HfRuIrSi2 in I-4m2
functional: r²SCAN
volume: 15.3 Å³ per atom

CsKH₂ in R3m
functional: LMBJ
electron effective mass: 0.61 electron masses

CuAu-ordered CuInS2 in P-4m2
functional: PET-OMat-S (machine-learned potential)
volume: 21.7 Å³ per atom
experimental value: CuInS2 (I-42d): volume = 21.04 Å³/atom (diffraction)

BeZnS₂ in Pmc2₁
functional: SG4
lowest optical phonon at the zone centre (negative if imaginary): 73.42 cm⁻¹

Ra₃SrCa₂Se₃Te₃ in Cm
functional: PET-MAD-S 1.6 (machine-learned potential)
formation energy: -2.05 eV per atom

K₂CsNbO₄ in I4̄
functional: HSE06
calculated smallest direct gap: 5.028 eV

Zn₅S₂SeTe₂ in Cm
functional: DD-r2SCANH+SOC
calculated band gap: 2.24 eV

Ti₃V₃Al₂C₄ in P3̄m1
functional: PBEsol
bulk modulus: 185 GPa

Au₂CdGeS₃Se in Cm
functional: HSE06
volume: 24.2 Å³ per atom

ScAs₃S₆ in R3m
functional: SCAN
hole mass (harmonic mean over directions): 0.969 m_e

K₃H₂F in P3̄m1
functional: PET-MAD-S 1.6 (machine-learned potential)
elastic constant C44: 17.37 GPa
Poisson's ratio (Hill average): 0.200
longitudinal speed of sound in a polycrystal: 4.588 km/s
transverse speed of sound in a polycrystal: 2.810 km/s
elastic Debye temperature: 335.5 K

Ni4Au in C2/m
functional: EAM (force field)
shear modulus (Hill average): 46.69 GPa
Young's modulus (Hill average): 125.9 GPa
Poisson's ratio (Hill average): 0.349
longitudinal speed of sound in a polycrystal: 4.168 km/s
transverse speed of sound in a polycrystal: 2.009 km/s
elastic Debye temperature: 290.5 K

SrZn2P2 in P-3m1, at 6 GPa
functional: r²SCAN
hole mass (harmonic mean over directions): 0.237 m_e

CuAlTe₂ in Pm, under 1 GPa
functional: r2SCAN+D3(BJ)
volume: 25.2 Å³ per atom

CaPdRhP2 in I-4m2
functional: r²SCAN
formation energy: -0.96 eV per atom

3R-MoTe2 in R3m
functional: r2SCAN+rVV10
lowest optical phonon at the zone centre (negative if imaginary): 120.3 cm⁻¹
mean lattice thermal conductivity at 300 K: 18.43 W/(m K)
lattice thermal conductivity across the c axis at 300 K: 26.59 W/(m K)
mean lattice thermal conductivity at 300 K with a single isotope of each element: 19.66 W/(m K)
experimental value: MoTe2 (P63/mmc): thermal conductivity = 2.5 W/(m K) (single crystal, along c, 300 K, TDTR), thermal conductivity = 19 W/(m K) (single crystal, in the basal plane, 300 K, beam-offset TDTR)

In2PAs in P-4m2
functional: PET-OMAD-S (machine-learned potential)
volume: 26.8 Å³ per atom

Co2GaGe in Fm-3m, +4.5% biaxial strain in the (001) plane
functional: HSE06
volume: 12.5 Å³ per atom

W₄Ru in I4/m
functional: r²SCAN
volume: 15.5 Å³ per atom

NbRu₂Cu in Fm3̄m
functional: r2SCAN-L
calculated band gap: 0.00 eV

Na₂CdSnS₄ in I4̄, strained +1.12% in shear between [110] and [001]
functional: OFR2
remark: doubtful: the cell may not be fully relaxed
energy relative to the unstrained cell: 0.039 meV/atom

Ta3Nb4 in I4/mmm
functional: PET-OMat-S (machine-learned potential)
remark: without LO-TO splitting
highest zone-center phonon: 192 cm⁻¹

ZrRuFePb in F-43m
functional: HSE06
remark: doubtful
calculated band gap: 0.97 eV

wurtzite MgTe in P6₃mc, biaxially strained by +1.5% in the (0001) plane
functional: r²SCAN
calculated smallest direct gap: 2.975 eV
experimental value: unstrained MgTe (β, wurtzite, P63mc): band gap = 3.49 eV (direct)